Computed values

## AuTe2Tm (P-3m1, no. 164)
r2SCAN+rVV10 results
remark: 4f moments left out
magnetic moment per atom: 0.00 μB/atom

## BiNaSeTe (F-43m, no. 216)
perturbation theory (r2SCAN) results
ε_∞ (AMSET input): 10.8

## Nd2O7Ti2 (P2_1, no. 4)
r²SCAN results
ΔE_f: -3.60 eV/atom

## orthorhombic MoO3
r²SCAN results
maximum zone-center phonon frequency without the nonanalytic correction: 1059 1/cm
wavenumber of the most intense Raman band in the 120–400 cm⁻¹ region: 277 1/cm
Raman efficiency of the most intense line between 120 and 400 cm⁻¹: 572.7 10⁻⁹ per cm and steradian
fraction of the full spectrum's integrated Raman intensity due to the strongest line from 120 to 400 cm⁻¹: 7 %
differential Raman cross-section per unit volume summed over all non-LO lines between 120 and 400 cm⁻¹: 2180.7 10⁻⁹ per cm and steradian
expt.: highest zone-centre phonon 996 cm⁻¹ (298 K, b_u Mo-O stretch, infrared)

## CuTi2O5 (C2/c)
r2SCAN+U, quasi-harmonic to first order results
average linear thermal expansion coefficient at room temperature (r2SCAN+U): 6.9 10⁻⁶/K
linear expansion coefficient α averaged over 300–1000 K using r2SCAN with a Hubbard U correction: 8.3 10⁻⁶/K
average Grüneisen parameter at room temperature (r2SCAN+U): 1.19
r2SCAN+U thermal pressure coefficient at room temperature: 3.48 MPa/K

## AgFSrTe (P4/nmm, no. 129)
HSE06 results
computed minimum direct band gap: 2.22 eV

## O8SnW2 (P2/c, no. 13)
r²SCAN results
G: 60 GPa
Young's modulus E: 153 GPa

## O12TeTl6 (R-3, no. 148)
HSE06 results
computed minimum direct band gap: 0.81 eV
computed band gap with SOC: 0.81 eV

## GeMnO4 (P2/c, no. 13)
r2SCAN, at 300 K with vibrations results
vibrationally corrected r²SCAN volume at room temperature: 9.21 Å³ per atom

## As2Ca2OSr2 (I4/mmm, no. 139)
r²SCAN results
density ρ: 4.07 g/cm3
formation energy with respect to competing phases: -78 meV per atom
E_coh: 4.32 eV/atom

## OI-TiO2 (Pbca)
HSE06+D3 results
ΔE_f: -3.13 eV/atom
expt.: TiO2 (P42/mnm): formation enthalpy -3.261 eV/atom (298 K, CODATA review of thermochemical data)

## Ag3Ga2InSe6 (I-4, no. 82)
perturbation theory (r2SCAN) results
ε_∞ (AMSET input): 7.9